At the LAK level, MgZn₃S₂Se₂ (#42) shows a calculated electronic band gap of 2.94 eV.
At the PBEsol level, the (001) face of HfMoSi (#62) (8.1 Å film) shows a calculated electronic band gap of 0.00 eV.
At the rev-vdW-DF2 level, a two-dimensional crystal of TiSnS₄ (#10) (1 layer) shows a calculated electronic band gap of 0.00 eV.
According to LAK, the (001) surface of alpha-cristobalite SiO2 (P41212) (8.9 Å film) has a calculated electronic band gap of 3.99 eV. Measurements on bulk SiO2 (phase not stated) find a band gap of 9.0 eV (indirect).
At the HSE06@PBE level, the (11-20) surface of NaSnP (P63mc) (3.8 Å film) shows a calculated electronic band gap of 1.23 eV. Experimentally, bulk NaSnP (P63mc) has a band gap of 0.95 eV (powder, diffuse reflectance).
According to HSE06@PBE, the (10-10) face of Ge₃Si (#186) (3.4 Å film, hydrogen-capped) has a calculated electronic band gap of 2.51 eV.
At the PBE0@PBE level, baddeleyite (ZrO₂) shows a calculated electronic band gap of 6.31 eV. In the lab, it shows a band gap of 5.3 eV.
According to HSE06@PBE, Sn₂S₃Se (#12) has a calculated electronic band gap of 1.53 eV.
At the rev-vdW-DF2 level, the (11-20) face of SnSiGe₂ (#160) (6.3 Å film, hydrogen-capped) shows a calculated electronic band gap of 1.12 eV.
At the PBE0@PBE level, the (010) face of monoclinic Ga₂Se₃ (5.8 Å film) shows a calculated electronic band gap of 2.99 eV. Measurements on bulk Ga2Se3 (β, Cc) find a band gap of 1.96 eV (300 K, indirect, electroabsorption).
According to B3LYP, the (110) surface of Mg3Zn2O5 (I4/mmm) (6.4 Å film) has a calculated electronic band gap of 4.05 eV.
At the HSE06 level, a sheet of Sn4Te3S3Se2 shows a calculated electronic band gap of 0.00 eV.
At the r2SCAN level, the (0001) face of hcp In (7.9 Å film) shows a calculated electronic band gap of 0.00 eV. In the lab, bulk In (phase not stated) shows a band gap of 0 eV (a metal, no gap).
At the LDA level, GeSiO₄ (#113) shows a calculated electronic band gap of 2.76 eV.
At the HSEsol level, NaLiNb₂O₆ (#15) shows a calculated electronic band gap of 5.19 eV.
According to optB88-vdW, In₂SeS (#160) has a calculated electronic band gap of 0.39 eV.
At the PBE level, spinel CoCr₂O₄ (remark: not the ground state) shows a calculated electronic band gap of 0.25 eV. As measured, it has a band gap of 2.5 eV (single crystal, 10 K, optical conductivity onset from reflectivity).
According to r2SCAN, the (10-10) face of CoNi₂Si₆ (#164) (13.1 Å film) has a calculated electronic band gap of 0.00 eV.
According to PBEsol, AlInN₂ (#115) has a calculated electronic band gap of 1.13 eV. Experimentally, Al0.5In0.5N (alloy, wurtzite, P63mc) has an optical gap of 2.56 eV (film, sputtered on sapphire, degenerate n-type 10^20-10^21 cm-3, Burstein-Moss shifted).
At the PBEsol level, SrMgO4 (P21/c) shows a calculated electronic band gap of 2.61 eV.
According to PBE+D3, the (100) face of rutile GeO₂ (#136) (6.6 Å film) has a calculated electronic band gap of 2.28 eV. When bulk GeO2 (rutile, P42/mnm) is measured, the band gap is 4.6 eV (single crystal, spectroscopic ellipsometry).
At the PBE level, LiAgBi₂I₈ (#12) shows a calculated electronic band gap of 0.91 eV.
At the PBE+rVV10L level, the (110) face of CoNiSi₄ (#12) (10.8 Å film) shows a calculated electronic band gap of 0.00 eV.
At the GLLB-SC level, a two-dimensional crystal of Ge₂SSe (#26) (1 layer) shows a calculated electronic band gap of 2.13 eV. As measured, bulk Ge2SSe (alloy, Pnma) has a band gap of 1.38 eV (polarised absorption and photoreflectance).
According to r2SCAN, LuTaO₄ (#12) has a calculated electronic band gap of 4.27 eV.
At the PBE level, PbBrI (#160) shows a calculated electronic band gap of 2.42 eV.
According to HSE06@PBE, the (11-20) face of Zn₄SSe₂Te (#156) (6.0 Å film) has a calculated electronic band gap of 3.07 eV.
According to PBEsol, LaPtNiSi₂ (#107) has a calculated electronic band gap of 0.00 eV.
According to r2SCAN+rVV10, GaAl₃N₄ (#215) has a calculated electronic band gap of 3.95 eV. In experiments on Al0.75Ga0.25N (alloy, wurtzite, P63mc), the band gap is 5.25 eV (film, 300 K, deep-UV photoluminescence).
At the PBE+D3 level, a two-dimensional crystal of GeSSe (#156) (1 layer) (remark: doubtful: the gap is so narrow that the bands may be crossed or inverted) shows a calculated electronic band gap of 0.11 eV.
According to HSE06@PBE, the (001) surface of rock-salt AgCl (Fm-3m) (8.4 Å film) has a calculated electronic band gap of 2.60 eV. Experimentally, bulk AgCl (Fm-3m) has a band gap of 3.0 eV.
According to PBEsol, the (010) face of CoNiSi₂ (#31) (5.2 Å film) has a calculated electronic band gap of 0.00 eV.